Simulation summary

L12 Cu3Pd, pressure: 3 GPa by rSCAN => density of states within about 0.2 eV of the Fermi level 0.360 states/eV per atom, mean Fermi velocity 7.356 10⁵ m/s
AgLaTe in P4/nmm, under uniaxial strain of +0.75% in the [100] direction by DFT-r2SCAN => lowest optical phonon at the zone centre (negative if imaginary) 33.63 cm⁻¹
SnCs2Cl2I2 in I4/mmm by DFT-r2SCAN => volume 43.0 Å³ per atom
MgCd4Se2Te3 in R3m, at 4 GPa by DFT-HSE06 (remark: without LO-TO splitting) => highest zone-center phonon 304 cm⁻¹
In9Zr2Hf in Fmmm by DFT-r2SCAN => mean distance from Hf to its 12 nearest neighbours 3.170 Å
Al2WTi3 in P-3m1 by EAM (force field) => elastic constant C44 26.89 GPa, Poisson's ratio (Hill average) 0.370, longitudinal speed of sound in a polycrystal 5.246 km/s, transverse speed of sound in a polycrystal 2.382 km/s, elastic Debye temperature 306.7 K
MgSe2 in R-3m, (0001)-plane biaxial strain: +3.6% by AM05 (remark: without LO-TO splitting) => highest zone-center phonon 272 cm⁻¹
alpha-AuTi by DFT-r2SCAN => density 12.08 g/cm³, mean distance to the nearest neighbour 2.719 Å, lattice constant a 3.326 Å, lattice constant c 6.085 Å, mean distance from the Ti site to its 12 nearest neighbours 2.927 Å; vs measured: a = 3.335, c = 6.028 Å
TiK2Cl2I4 in C2/m by PBE0 => computed smallest direct gap 2.561 eV
Zr4CN3 in P-3m1 by DFT-PBEsol => bulk modulus 253 GPa
ordered Mg0.5Zn0.5Se in R3m, (0001)-plane biaxial strain: +1.5% by DFT-PBEsol (remark: without LO-TO splitting) => highest zone-center phonon 287 cm⁻¹
Y3LuB4 in Cm, +1.6% biaxial strain in the (001) plane, other dimensions held by DFT-PBEsol => density of states within about 0.2 eV of the Fermi level 0.645 states/eV per atom, energy relative to the unstrained cell 6.305 meV/atom, mean in-plane stress, positive in tension 3.470 GPa
Sn2TiS6 in C2/m by r2SCAN+D3(BJ) => mean distance from Sn to its 6 nearest neighbours 2.554 Å
orthorhombic nickel germanide, under uniaxial strain of +1.5% in the [010] direction by DFT-PBEsol => density of states within about 0.2 eV of the Fermi level 0.303 states/eV per atom, uniaxial stress, positive in tension 1.373 GPa
GaNiW4C2 in P-6m2, lattice parameters set to V4NiGaC2 values by HSE12s => computed band gap 0.00 eV
Al2Ga4As5P in Cm by DFT-PBEsol => hole mass (harmonic mean over directions) 0.183 m_e, shear modulus (Hill average) 42.14 GPa, Young's modulus (Hill average) 105.9 GPa, highest zone-centre vibration of the computed cell 370.7 cm⁻¹, energy of mixing from Ga2AlP3 and Ga2AlAs3 in the Cmc21 structure 6.505 meV/atom, Poisson's ratio (Hill average) 0.256
GaYF6 in Fm-3m, (001)-plane biaxial strain: -1% by DFT-r2SCAN => energy relative to the unstrained cell 2.834 meV/atom, mean in-plane stress, positive in tension -2.797 GPa
CaMgO2 in Pmmn by DFT-r2SCAN => volume 11.6 Å³ per atom
MoWPt10 in C2/m by AM05 => density of states within about 0.4 eV of the Fermi level 0.993 states/eV per atom
CdPSeS2 in C2/m by PBEsol+D3(BJ) => formation energy -0.42 eV per atom
W4AlGe in I422 by DFT-HSE06 => volume 15.1 Å³ per atom
SrPb3S4 in Pm-3m by PBE0-1/3 (remark: doubtful: it includes the strain energy of another functional's geometry) => energy of mixing from PbS and SrS in the Fm-3m structure -16.28 meV/atom
SbSeCl in P3m1 by rev-vdW-DF2 => lattice constant a 3.995 Å, lattice constant c 6.077 Å, density 4.670 g/cm³, mean distance to the nearest neighbour 2.826 Å
IrRbNaKH6 in F-43m by DFT-HSE06 (remark: doubtful: the cell is unstable against strain in DFT) => elastic constant C11 69.26 GPa, elastic constant C12 8.24 GPa, elastic constant C44 -82.05 GPa